We ran GGA-PBEsol on Mn5Fe in #65 (remark: doubtful) and found that its cell volume per atom is 10.6 Å³ per atom. We ran TM on MgAlGaSe4 in #3 (2/2 superlattice) (remark: doubtful: it includes the strain energy of another functional's geometry) and found that its formation energy is -0.86 eV atom⁻¹. We ran GGA-PBEsol on ScZrN2 in P4/mmm and found that its N(E) within ~0.4 eV of EF is 0.223 states/eV per atom. We ran HSE on KRbTiCl5 in #47 (1/1 superlattice) and found that its largest single-site spin moment (m_max) is 0.885 Bohr magnetons. We ran HSE on RuPS in #14 and found that its average nearest-neighbor distance around S (CN = 4) is 2.279 Å. When MoWAg2CuAl3 in Pm (2 + 2 superlattice) is calculated with GGA-PBEsol, the cell volume per atom is 15.0 Å³ per atom. We ran GGA-PBEsol on Mg2TiGeO6 in #12 (1/1 superlattice) and found that its calculated bandgap is 2.28 eV. We ran r²SCAN on TiMgGa in #194 and found that its N(E) within ~0.4 eV of EF is 0.588 states/eV per atom, its modulus of rigidity (Hill average) is 63.10 GPa, its VRH-averaged elastic modulus E is 153.9 GPa, its elastic constant C11 is 165.8 GPa, its elastic constant C12 is 75.02 GPa and its elastic constant C13 is 37.02 GPa. In the lab, CuInSe2 (I-42d) shows a volume of 24.30 Å³/atom (293 K, diffraction). We ran HSE on copper indium diselenide in #115 and found that its cell volume per atom is 24.8 Å³ per atom. We ran PET-OMat-S (machine-learned potential) on WIr2Pt2 in P4/m (1 + 1 superlattice) and found that its bulk modulus K is 307 GPa. When ZnCoPd6 in #164 (2/2 superlattice) is calculated with optPBE-vdW, the N(E) within ~0.4 eV of EF is 1.144 states/eV per atom, the spin polarization near EF is -36.83 % and the largest single-site spin moment (m_max) is 1.981 Bohr magnetons. When V2Ru2CoNiPt2 in Pmmm (1 + 1 superlattice) is calculated with MACE-MPA-0 (machine-learned potential), the bulk modulus K is 246 GPa. We ran MACE-MPA-0 (machine-learned potential) on 2H-silver aluminum oxide and found that its formation energy is -2.09 eV atom⁻¹. When Zr2CuP2 in P63/mmc is calculated with PET-MAD-S 1.6 (machine-learned potential), the elastic constant C44 is 89.52 GPa, the highest zone-center phonon frequency of the computed cell is 404.2 cm⁻¹, the νH is 0.284, the longitudinal wave velocity of the polycrystalline aggregate is 6.186 km/s, the transverse elastic wave velocity in the polycrystal is 3.398 km/s and the θD from the mean sound velocity is 442.4 K. We ran HSE on MgNbFe2 in Fm-3m and found that its calculated bandgap is 0.00 eV. We ran HSE on Mg2SeS in #29 (2/2 superlattice) and found that its cell volume per atom is 24.4 Å³ per atom.